{"formula": "Sc5Ga2N7", "sg": "R-3m", "xc": "MACE-MPA-0 (machine-learned potential)", "V/N [Å³/atom]": 10.9}
{"formula": "SnCuO2", "sg": "P4mm", "xc": "DFT-PBEsol", "remark": "doubtful: it includes the strain energy of another functional's geometry", "E_f [eV/atom]": -0.84}
{"formula": "defect chalcopyrite HgGa2S4", "case": "uniaxial strain ∥ [001]: +1%", "xc": "DFT-PBE", "reciprocal of the direction-averaged inverse hole effective mass [m0]": 0.430, "strain energy [meV/atom]": 0.211, "applied uniaxial stress (σ > 0 for tension) [GPa]": 0.322}
{"formula": "Mg2ZnO3", "sg": "P-3m1", "case": "-1% (0001) biaxial strain", "xc": "PET-OMat-S (machine-learned potential)", "min. optical phonon freq. at Γ (imag. as negative) [1/cm]": 134.6}
{"formula": "K2RbBiCl6", "sg": "Fm-3m", "xc": "PET-OMAD-S (machine-learned potential)", "V/N [Å³/atom]": 37.2}
{"formula": "MnRuPtCo", "sg": "P4mm", "xc": "DFT (LDA)", "remark": "not the ground state; doubtful: it includes the strain energy of another functional's geometry", "E_f [eV/atom]": 0.15}
{"formula": "MgSiO3", "sg": "Cm", "xc": "DFT-PBEsol", "remark": "without LO-TO splitting", "highest-frequency Γ mode without LO–TO splitting [1/cm]": 950, "experiment": "MgSiO3 (R-3): highest zone-centre phonon 802 cm⁻¹ (powder, 293 K, Raman spectroscopy)"}
{"formula": "thortveitite (Sc2Si2O7)", "xc": "PET-OMat-S+D3(BJ) (machine-learned potential)", "V/N [Å³/atom]": 11.6, "experiment": "volume 11.47 Å³/atom (diffraction)"}
{"formula": "ordered CaCl1.5Br0.5", "sg": "P-6m2", "xc": "DFT-PBE", "C33 [GPa]": 104.6, "C44 [GPa]": 4.52}
{"formula": "CsLiTa2O6", "sg": "Fm-3m", "case": "external pressure of 2.5 GPa", "xc": "PET-OMat-S (machine-learned potential)", "V/N [Å³/atom]": 13.2}
{"formula": "TaSiCSn", "sg": "Pmm2", "case": "under uniaxial strain of -1.5% in the [001] direction, other dimensions fixed", "xc": "DFT-r2SCAN", "remark": "doubtful", "mean Fermi speed [10⁵ m/s]": 3.174}
{"formula": "ordered Zr0.5Ti0.5N", "sg": "P4/mmm", "case": "-0.8% (001) biaxial strain", "xc": "DFT-PBE", "V/N [Å³/atom]": 10.9}
{"formula": "YScN2", "sg": "C2/m", "xc": "vdW-DF-C09", "calculated E_gap [eV]": 0.00}
{"formula": "Sn3Si2GeS12", "sg": "P1", "xc": "mBJ", "remark": "doubtful", "CBM effective mass [m0]": 1.35}
{"formula": "Mn3NiN", "sg": "P4/mmm", "case": "+0.5% uniaxial strain along [110]", "xc": "DFT-PBEsol", "V/N [Å³/atom]": 10.2, "experiment": "unstrained Mn3NiN (Pm-3m): volume 11.74 Å³/atom (diffraction)"}
{"formula": "ordered Hf0.2Ti0.8N", "sg": "I4/m", "case": "uniaxial strain ∥ [100]: -1.6%", "xc": "GFN1-xTB (tight binding)", "strain energy [meV/atom]": 2.149, "applied uniaxial stress (σ > 0 for tension) [GPa]": -4.950}